{"formula": "orthorhombic Nb2CoSi2", "sg": "Immm", "xc": "DFT (PBEsol)", "room-temperature resistivity [μΩ-cm]": 30.0}
{"formula": "HfTiBS", "sg": "R3m", "xc": "DFT (PBEsol)", "room-temperature resistivity [μΩ-cm]": 33.0}
{"formula": "TaMo3", "sg": "P4/nmm", "xc": "DFT (PBEsol)", "room-temperature resistivity [μΩ-cm]": 4.7}
{"formula": "orthorhombic RuB2", "case": "+0.5% biaxial strain in the (010) plane", "xc": "DFT (PBEsol)", "room-temperature resistivity [μΩ-cm]": 30.3, "measured": "unstrained RuB2 (orthorhombic layered, puckered boron honeycomb, Pmmn): resistivity 22.5 μΩ cm (315 K, electrical transport)"}
{"formula": "hexagonal CdHfZn4", "sg": "P6/mmm", "xc": "DFT (PBEsol)", "room-temperature resistivity [μΩ-cm]": 12.0}
{"formula": "HfNbSnC", "sg": "P-3m1", "xc": "DFT (PBEsol)", "room-temperature resistivity [μΩ-cm]": 17.6}
{"formula": "trigonal Sc3As2S", "sg": "P-3m1", "xc": "r2SCAN meta-GGA", "room-temperature resistivity [μΩ-cm]": 19.2}
{"formula": "LaIrAsO", "sg": "P4/nmm", "xc": "r2SCAN meta-GGA", "room-temperature resistivity [μΩ-cm]": 61.2}